Ba2Cr7O14 (R-3m): calculated and measured properties

Volume. Calculations give 11.57 Å³/atom with r2SCAN+U. In the lab it is 11.13 Å³/atom (diffraction).